Simulation summary

1. MoGeSi (Fdd2), (010) surface, 11.0 Å film: r2SCAN+rVV10 electronic density of states near the Fermi level (within about 0.2 eV) 0.564 states/eV per atom
2. (110) zinc blende GaSb surface, 17.6 Å film: DFT-LDA E$_{vac}$ − E$_{VBM}$ 4.57 eV [experimental value: ionisation energy 4.91 eV ((110) face)]